Computed values

HSE12s gives In<sub>4</sub>AsPSb<sub>2</sub> (I-4, No. 82) (+2.25% shear strain between [001] and [110]) a theoretical band gap of 0.48 eV. SCAN+rVV10 gives PbRu2S6 (P-31m) a theoretical band gap of 0.00 eV. DFT-HSE06 gives CsSnBr3 (P4/mbm) a theoretical band gap of 1.14 eV. DFT-HSE06 gives Hf3ZrNi4Ga2Sb2 (C2) (+2.4% uniaxial strain along [001]) a theoretical band gap of 0.56 eV. rMS-RPBEl predicts that Ta<sub>2</sub>Nb<sub>2</sub>VC<sub>5</sub> (R3m, No. 160) (-0.75% biaxial strain in the (0001) plane) has a theoretical band gap of 0.00 eV. PBEsol+DMFT predicts that MnRh2WO8 (Cmmm) (-3.6% biaxial strain in the (100) plane, other dimensions held) has a theoretical band gap of 0.27 eV. r2SCAN+rVV10 gives orthorhombic Bi<sub>2</sub>S<sub>3</sub> (+3% biaxial strain in the (100) plane) a theoretical band gap of 1.59 eV. In experiments on unstrained Bi2S3 (orthorhombic, Pnma), the band gap is 1.3 eV. vdW-DF3-opt2 predicts that Sr<sub>3</sub>Ga (P4/mmm, No. 123) has a theoretical band gap of 0.00 eV. r2SCAN+D4 predicts that Bi<sub>4</sub>As<sub>2</sub>Se<sub>3</sub> (P-3m1, No. 164) (+1.5% uniaxial strain along [1-100], other dimensions held) has a theoretical band gap of 0.57 eV. DD-RSH-CAM predicts that C<sub>20</sub>H<sub>10</sub>N<sub>2</sub> (P-1, No. 2) (at 6 GPa) has a theoretical band gap of 1.44 eV. evGW@r2SCAN gives C<sub>3</sub>H<sub>5</sub>NTe<sub>2</sub> (P-1, No. 2) (at 4 GPa) a theoretical band gap of 2.96 eV. DD-RSH-CAM gives orthorhombic perovskite BaTiO<sub>3</sub> (+1.5% shear strain between [010] and [100]) a theoretical band gap of 5.04 eV. Experimentally, unstrained BaTiO3 (perovskite, P4mm) has a band gap of 3.22 eV.